* TiW (P2_1/m), (001) face, 20.5 Å slab: PBEsol surface energy 2.5 J/m2
* ordered Ge0.25Si0.75 (R-3), neutral Ge monovacancy, 32-site supercell: r2SCAN mean density of states in a window of roughly ±0.4 eV centred on E_F 0.179 states/eV per atom
* Cd3SeTe2 (Imm2), (100) face, 4.5 Å slab: HSE06@PBE computed energy gap 2.7 eV
* ordered Hf0.5Zr0.5O2 (Pc), (010) face, 5.2 Å slab: PBEsol E_vac − E_VBM 7.3 eV
* rock-salt TiN (Fm-3m), (001) surface, 12.8 Å film: PBE surface energy 1.2 J/m2
* Mg3Zn4O7 (Cm): PBEsol formation energy from the elements -2.0 eV per atom
* 2H-Ag: r2SCAN a-axis lattice constant 2.901 angstrom, cell parameter along the c axis 4.767 angstrom [expt.: a = 2.93, c = 4.79 Å (diffraction)]
* TiMo5 (P4/mmm), (101) face, 12.0 Å slab: PBE average nearest-neighbor distance ⟨d_NN⟩ 2.646 angstrom, separation of the film's two opposite outermost atomic planes 10.62 angstrom, shortest interatomic distance d_min 2.534 angstrom
* TaSnS2Se2 (Pm), atomically thin sheet, layer number N = 1: r2SCAN+rVV10 (remark: doubtful: it includes the strain energy of another functional's geometry) formation energy from the elements -0.7 eV per atom
* In2AlSb2As (P3m1), (11-20) face, 8.9 Å slab: SevenNet-0 (machine-learned potential) surface energy 0.4 J/m2
* CoAu3 (Pm-3m), neutral B interstitial, 32-atom cell, Co-rich: MACE-MPA-0 (machine-learned potential) ΔE_f 0.4 eV
* Cs2PdI6 (I4/mmm), (100) face, 18.5 Å slab: PBE E_vac − E_VBM 5.9 eV
* fergusonite YTaO4 (C2/c): r2SCAN atomic volume 12 Å^3/atom [expt.: YTaO4 (P2/c): volume = 12.25 Å³/atom (diffraction)]
* Ta2W3Ge5Si5 (Cm), neutral Si vacancy (next to 3 Ge, 2 Si, 1 Ta and 4 W), 45-atom cell: r2SCAN mean density of states in a window of roughly ±0.4 eV centred on E_F 0.250 states/eV per atom
* GeSc2Se2Te2 (Imm2): HSEsol computed energy gap 0.9 eV
* AgCu2Al3 (P2/m): r2SCAN mean density of states in a window of roughly ±0.4 eV centred on E_F 0.295 states/eV per atom
* poitevinite (H2CuSO5): r2SCAN+rVV10 magnetic moment per atom 0.1 Bohr magnetons per atom
* skippenite (Bi2Se2Te) (R-3m), atomically thin sheet, layer number N = 1: PBE+D3(BJ) effective mass of electrons 0.10 m₀
* Al2O3 (R-3), (11-20) face, 9.6 Å slab: HSE06@PBE computed direct band gap 5.378 eV [expt.: bulk Al2O3 (R-3c): band gap = 8.8 eV]
* Mg2SnO4 (Pbam), (100) surface, 13.0 Å film: HSE06 E_vac − E_VBM 7.6 eV
* CuSnF6 (P-1), neutral Cu monovacancy, 32-site supercell: r2SCAN total magnetization of the cell 5 μB, maximum local spin moment 1.158 μB
* ZnSiO3 (R32), neutral O monovacancy (4-fold site), 40-site supercell: HSE06@PBE computed largest gap near E_F 4.008 eV, computed E_LUMO − E_HOMO 4.008 eV
* PtPdGe2 (Pmc21): PET-OMat-S (machine-learned potential) atomic volume 17 Å^3/atom
* L12 ZnPt3 (Pm-3m), (111) face, 4.5 Å slab: PBE mean density of states in a window of roughly ±0.2 eV centred on E_F 1.147 states/eV per atom
* PtTe (R-3m), neutral Pt self-interstitial, 28-site supercell: PBEsol largest displacement magnitude among host-lattice atoms 0.118 angstrom
* Te2GeO6 (P2_1/c), (010) face, 6.9 Å slab: HSE06@PBE electron affinity (EA) 3.7 eV
* SrAg4AsSb (R3m), neutral Ag vacancy (6-fold site), 28-atom cell: PBEsol mean outward displacement of first-shell atoms from the defect site -0.186 angstrom, largest displacement magnitude among host-lattice atoms 0.217 angstrom
* ZrSi5N8 (I-4), neutral N vacancy (next to 3 Si), 28-atom cell: PBE mean outward displacement of first-shell atoms from the defect site 0.009 angstrom, largest displacement magnitude among host-lattice atoms 0.185 angstrom
* ordered Sn0.5Si0.5C (P-4m2): HSE06 computed energy gap 2.0 eV
* Cu2FeSnS4 (Fmm2), Ag on the Cu site, 1 out of 8: PBE total magnetization of the cell 0.000 μB, maximum local spin moment 2.930 μB
* ZrTiSe4 (P2/m), sheet, 3 layers: vdW-DF-C09 (remark: doubtful) work function φ 5.5 eV
* ordered In0.5Ga0.5Te (R-3m), (11-20) face, 6.3 Å slab: MS2 mean density of states in a window of roughly ±0.2 eV centred on E_F 0.270 states/eV per atom